Crystal; Space group; System; Functional; V/N [Å³/atom]; experiment
ordered Sn₀.₂₅Ge₀.₁₂₅Si₀.₆₂₅; Cmm2; -; DFT (r2SCAN); 23.7; -
CrPt₂Cd; P4/mmm; -; SevenNet-l3i5 (machine-learned potential); 16.2; -
Ga₂Se₂Te; I4₁md; -; DFT (r2SCAN); 29.1; volume 28.26 Å³/atom (diffraction)
Hf₄Pd₅In; P4/mmm; -; DFT-PBEsol; 17.7; -
TiAgGa; P6₃/mmc; (0001) in-plane biaxial strain of +0.5%; DFT-PBEsol; 16.0; -
Zr₂PdSi₂; Immm; +1% [010] uniaxial strain; DFT-PBEsol; 16.7; -
In2Ga5PAs6; R3m; -; PET-OMAD-S (machine-learned potential); 23.9; -
C10H8Br2Cl2N2Pt; P-1; -; rVV10; 12.8; volume 13.07 Å³/atom (150 K, diffraction)
rosiaite (PbSb₂O₆); -; P = 7.5 GPa; PET-OMAD-S (machine-learned potential); 13.7; PbSb2O6 (P-31m) at ambient pressure: volume 14.54 Å³/atom (diffraction)
TiCo4Al3; P4/mmm; -; PET-OMat-S (machine-learned potential); 12.0; -
Hf4Fe3Pt; Pmmm; no spin; DFT (r2SCAN); 15.9; -
NaCu₂AsSe₄; P4̄2m; -; DFT (r2SCAN); 24.1; -